Computed values

Compound  Space group  System  Method  Result  experiment
orthorhombic NiGe  Pnma  +4.5% shear strain between [010] and [001]  PET-MAD-S 1.6 (machine-learned potential)  energy relative to the unstrained cell 5.420 meV/atom; shear stress 2.904 GPa  -
Mn2YGe2C  P4/mmm, #123  antiferromagnetic order between adjacent (110) planes  PBE  density of states within about 0.4 eV of the Fermi level 0.667 states/eV per atom; largest spin moment on one atom 1.082 μB; energy relative to the ferromagnetic start -9.70 meV per Mn atom  -
NaO  P-62m, #189  -  r2SCAN  volume 12.1 Å³/atom  volume 12.40 Å³/atom (diffraction)
LiHg3  P63/mmc  +1.2% biaxial strain in the (0001) plane  PBEsol  lattice constant a 6.318 Å; lattice constant c 4.706 Å; density 12.43 g/cm³; mean distance to the nearest neighbour 2.945 Å; shortest distance from Li to its first shell of neighbours 2.945 Å; longest distance from Li to its first shell of neighbours 3.159 Å  unstrained LiHg3 (Ni3Sn type, P63/mmc): a = 6.24, c = 4.79 Å